Calculated properties

orthorhombic LuFeO3 [Pnma] | optB86b-vdW | lattice constant a: 5.589 Å | lattice constant b: 7.531 Å | lattice constant c: 5.172 Å; vs lab value: a = 5.547, b = 7.565, c = 5.213 Å (diffraction, on the paper's own axes)